| compound | space group | case | method | remark | result | observed |
|---|---|---|---|---|---|---|
| wurtzite AlN with 8.33% Zn and 4.17% Ta on the cation sublattice | - | zero external stress, single Al<sub>42</sub>Zn<sub>4</sub>Ta<sub>2</sub>N<sub>48</sub> SQS cell, concerted ferroelectric switching via layered hexagonal geometry | r²SCAN+rVV10 | this method missed its lab check; real films switch at far lower fields | homogeneous-switching coercive field from the path's steepest slope, forward 27.3 MV/cm; ideal coercive field from the steepest point of the switching energy profile, backward 27.5 MV/cm | - |
| bare Ru(0001) surface | - | reaction [C4H9S]* + Hf(MeCp)2Me(OMe) → Me* + [C4H9S]Hf(MeCp)2(OMe) (Hf(MeCp)2Me(OMe) = methoxo(methyl)bis(methylcyclopentadienyl)hafnium) at a full inhibitor layer of butanethiol (bound by BuSH → C4H9S* + ½ H2; 5.7 per nm²), 1.57 nm² supercell, gas pressure 10 Pa | transition-state theory on r²SCAN+rVV10 | not checked against measurements; an inhibitor lifts off the surface, over an unknown barrier; from a constrained structure, not a true saddle; the final products' energy is unknown; with estimated vibrations | lg(r<sub>net</sub> / s⁻¹) per site, competing pathways excluded, T = 150 °C -77.7; lg(r<sub>net</sub> / s⁻¹) per site, competing pathways excluded, T = 250 °C -63.7; lg(r<sub>net</sub> / s⁻¹) per site, competing pathways excluded, T = 350 °C -54.2 | - |
| TiN(001)/HfO<sub>2</sub>(010)/TiN(001) heterostructure with HfO<sub>2</sub> in the monoclinic phase | - | Ti atom (bonded to 1 O at 2.07 Å and 5 N at 2.08 to 2.14 Å; bonded to the added O; in the electrode's outer plane) at interstitial O (2.1 Å into the monoclinic HfO2(010) from the electrode's outer plane) in a stack | PBEsol ΔSCF on r²SCAN geometries | atoms' shifts narrowly missed their lab check; one small model of the interface; the stack has a lower, rebuilt form; includes a wider rearrangement of the stack; atoms move off their sites | Fermi-level-referenced Ti 2p3/2 binding energy (calibrated with one measured line) 455.77 eV; Ti 2p CLS vs. the average BE in the defect-free electrode interior 0.25 eV; Ti 2p core-level shift in the initial-state approximation, relative to the average for atoms inside the electrode in the absence of the defect 0.26 eV; screening contribution to the Ti 2p binding-energy shift, referenced to the average inside the electrode of the defect-free stack -0.01 eV | - |
| non-crystalline Ga-Zn oxide of metal composition Ga:Zn = 1:2 | - | O atom (bonded to 2 Ga and 1 Zn; 3.09 Å from the defect) at an O vacancy holding one H (charge -1; as H on metal; the missing O was bonded to 2 Ga and 1 Zn; nearest metals Zn at 1.6 Å, Ga at 1.8 Å, Zn at 3.0 Å, Ga at 3.2 Å and Zn at 3.3 Å) | LAK on r²SCAN geometries | such values missed their lab check; a learned potential made the glass; metals trap two of the electrons, and in HSE06 such forms are almost never as stable as charge +1 | C_Q(¹⁷O) 3.95 MHz | - |
| NiAl | Pm-3m | - | optB86b-vdW on r²SCAN geometries | - | E<sub>f</sub> -0.7 eV per atom | formation enthalpy = -120 kJ/mol (give or take 0.041, by oxide melt solution calorimetry) |
| amorphous Al<sub>2</sub>O<sub>3</sub> surface bearing 7.2 OH groups per nm² | - | reaction O-H* + MoO2Br2 → O-MoO2Br* + HBr at a full inhibitor layer of bis(dimethylamino)dimethylsilane (bound by SiMe2(NMe2)2 + H* → SiC4H12N* + C2H7N; 1.8 per nm²), surface cell area 1.11 nm² | optB88-vdW//r²SCAN+rVV10 | not checked against measurements; one patch of a glass that a learned potential made; the slab has a lower form | overall reaction energy, separated reactants to separated products -0.19 eV | - |
| a free-standing (001) film of 6 cation layers cut from polar orthorhombic (Pca21) HfO2 | - | polar axis c, 1×2 cell, with 2 × (OH⁻ added on the positive face and H⁺ added on the negative face), doped with 2 Sc for Hf and 1 O vacancy per 52 Å² cell, dopants in the outermost cation layer at the polarization's positive face | r²SCAN on r²SCAN+rVV10 geometries | not checked against measurements | solution energy (taking up bixbyite Sc2O3 and giving off monoclinic HfO2) 0.025 eV per Sc | - |
| SiOCH, modeled as methylated amorphous SiO<sub>2</sub> with 2.8 Si-CH<sub>3</sub> and 1.4 OH per nm² | - | Mo(C6H6)2 adsorbed, 1.45 nm² supercell, gas pressure 10 Pa | transition-state theory on HSE06-D3(BJ)//r²SCAN+rVV10 | not checked against measurements; a structure isn't fully relaxed; one patch of a glass that a learned potential made; the slab may have a lower form | log10 of the equilibrium fractional coverage by the intact molecule at 250 °C, ignoring reactions -5.7 | - |
| B2 LaTl | - | r2SCAN-optimized geometry | PBEsol + Boltzmann transport with a constant relaxation time | the same calculation in r2SCAN missed its lab check on Hall coefficients for a constant mean free path; the mean Hall coefficient's sign depends on the scattering that is assumed | ordinary R<sub>H</sub> at 295 K (low-field limit, negative if electron-like) -12.2 ×10⁻¹⁰ m³/C | - |
| TiO<sub>2</sub> rutile with mixed substitutional and interstitial Mg doping (1 Ti-site Mg and 1 Mg_i per 8 f.u.) | - | stress-free P1 phase, most stable arrangement tested, ideal rutile frame with a ≤ b, single-domain state at fixed strain and 0 K | DFT-LDA | the same calculation in r2SCAN+rVV10 missed its lab check; undoped rutile TiO2 comes out much too soft | ΔD/(ε<sub>0</sub> ΔE) along c between E = ±1 MV/cm 51.8; polarization change ΔP from 0 to 1 MV/cm along the stiffer of the ±c directions 4.44 μC cm⁻²; electrostatic energy density stored under a c-axis field of 1 MV/cm in the stiffer sense 2.20 J/cm³; induced polarization at 1 MV/cm in the softer direction along the c axis 4.55 μC cm⁻²; electrostatic energy density stored under a field of 1 MV/cm applied in the softer sense of the c axis 2.27 J/cm³ | - |
| Al-substituted rutile TiO<sub>2</sub> (16-f.u. supercell, 2 Al_Ti, 1 oxygen vacancy) | - | lowest-energy arrangement considered, +2% biaxial epitaxial strain, (100) film, SG P1 | DFT-LDA | not checked against measurements; the rutile cell can't hold a distortion that may lower it | strain energy relative to the unstrained cell 23.7 meV per formula unit; avg. in-plane stress (tensile +, compressive −) 6.2 GPa | - |
| COH(a) → OH(a) + C(a), NiSi(111), Ni/Si termination | - | - | harmonic transition-state theory on optB88-vdW//rev-vdW-DF2 | the same calculation in rev-vdW-DF2 missed its lab check on barriers | log10 of the forward rate constant in s⁻¹ at 200 °C 9.8; log10 of the forward rate constant in s⁻¹ at 300 °C 10.3; log10 of the forward rate constant in s⁻¹ at 400 °C 10.6 | - |
| amorphous HfO<sub>2</sub> surface bearing 6.7 OH groups per nm² | - | tetrakis(dimethylamido)hafnium adsorbed on a full inhibitor layer of iodoethane (bound by EtI → C2H5* + I*; 1.7 per nm²), less one molecule per cell,, surface cell area 1.19 nm² | transition-state theory on optB88-vdW//r²SCAN+rVV10 | not checked against measurements; one patch of a glass that a learned potential made; with estimated vibrations | Arrhenius activation energy of molecular desorption at 250 °C 1.55 eV; log10 of the rate coefficient for molecular desorption in s⁻¹ at 150 °C 4.4; log10 of the rate coefficient for molecular desorption in s⁻¹ at 250 °C 7.9; log10 of the rate coefficient for molecular desorption in s⁻¹ at 350 °C 10.3 | - |
| vacancy-compensated Ga-doped Pca2₁ Hf<sub>0.5</sub>Zr<sub>0.5</sub>O<sub>2</sub>, Ga on 6.25% of cation sites and vacancies on 1.56% of O sites | - | (111) epitaxial film, +1% biaxial strain, alloy modeled by one Hf<sub>15</sub>Zr<sub>15</sub>Ga<sub>2</sub>O<sub>63</sub> SQS, polarization reversal of 32 formula units along the lowest path found without constraints | HSE06 on r²SCAN+rVV10 geometries | - | calculated energy band gap (at the transition state) 5.2 eV | - |
| gaseous Zr(SiH3)3 | - | name: tris(silyl)zirconium | ωB97M-V//ωB97X-D3(BJ) | not checked against measurements | AEA 2.10 eV | - |
| Lu/Nb co-substituted Pca2₁ HfO<sub>2</sub> (Lu on 6.25% of cation sites, Nb on 6.25% of cation sites) | - | unstressed, disorder represented by a single Hf<sub>28</sub>Lu<sub>2</sub>Nb<sub>2</sub>O<sub>64</sub> quasirandom cell | DFT-LDA | not checked against measurements | mean electronic dielectric constant 5.27 | - |
| F on O's site in amorphous Ga-Zn oxide (Ga:Zn = 1:5) | - | at an O site originally bonded to Zn at 1.96 Å, Zn at 2.00 Å, Zn at 2.02 Å, Zn at 2.03 Å | HSE06 (relaxed in HSE06) | a learned potential made the glass; not checked against measurements; one site in one model; the ion has left its site, so it's more like an interstitial near a neutral vacancy | transition level ε(+1/−1) measured down from the CBM -0.51 eV | - |
| gas-phase reaction BiMe2(nPr) → BiMe2 + nPr | - | - | a collision-limit estimate on ωB97M-V//PBE0-D3(BJ) | not checked against measurements | log10 of an upper bound on the high-pressure rate constant in s⁻¹ at 200 °C -2.7; log10 of an upper bound on the high-pressure rate constant in s⁻¹ at 300 °C 1.2; log10 of an upper bound on the high-pressure rate constant in s⁻¹ at 400 °C 3.9 | - |
| NiSi2 | Fm-3m | (331) surface, outer planes as cut: Si/Ni/Si/Si at depths of 0.0/0.3/0.6/1.2 Å | RPBE//rev-vdW-DF2 | not checked against measurements | workfunction 4.6 eV | NiSi2 (Fm-3m): work function = 5.03 eV |
| Y + Ir system (two neutral atoms in free space) | - | state: lowest found, energy reference: free atoms | scalar-relativistic CCSD(T) | not checked against measurements; lacks spin-orbit coupling, which matters here | two-body interaction energy at 1.1 Å separation 139.3 eV; two-body interaction energy at 1.2 Å separation 84.18 eV; two-body interaction energy at 1.3 Å separation 49.85 eV; two-body interaction energy at 1.4 Å separation 28.25 eV; two-body interaction energy at 1.5 Å separation 14.66 eV; two-body interaction energy at 1.6 Å separation 6.191 eV | - |
| 180° domain wall on (11-20) in R3c LiNb<sub>0.864</sub>Ta<sub>0.136</sub>O<sub>3</sub> | - | the Y wall, one random arrangement of 220 sites | r²SCAN+rVV10 | - | monodomain lattice parameter a 5.116 Å; c-axis length of the single-domain crystal 13.827 Å | - |
| gaseous CoCp(CNMe) | - | name: (cyclopentadienyl)(methyl isocyanide)cobalt | ωB97M-V//ωB97X-D3(BJ) | spin-contaminated | cobalt 3d content of the orbital containing the added electron in the relaxed negative ion 76 %; cobalt 4s content of the orbital containing the added electron in the relaxed negative ion 11 %; carbon 2p content of the orbital containing the added electron in the relaxed negative ion 7 %; r<sub>rms</sub> (added-electron orbital, anion at its optimized geometry) 1.3 Å | - |
| oxidative addition [Rh(Me-amd)(CO)<sub>2</sub>] + NH<sub>3</sub> → [RhH(Me-amd)(NH<sub>2</sub>)(CO)<sub>2</sub>] in the gas phase | - | Me-amd: N,N'-dimethylacetamidinate | ωB97M-V//ωB97X-D3(BJ) | this method missed its lab check on activation energies | activation enthalpy ΔH‡ at 298 K for the singlet pathway from isolated reactants 176.2 kJ mol⁻¹ | - |
| an isolated pair of neutral Si and W atoms | - | lowest electronic state found, head-on collision, by centre-of-mass energy | scalar-relativistic Hartree-Fock | not checked against measurements; lacks spin-orbit coupling, which matters here | r<sub>min</sub>(E = 1 eV) 1.980 Å; r<sub>min</sub>(E = 3 eV) 1.824 Å; r<sub>min</sub>(E = 10 eV) 1.583 Å; r<sub>min</sub>(E = 30 eV) 1.327 Å; r<sub>min</sub>(E = 100 eV) 1.048 Å | - |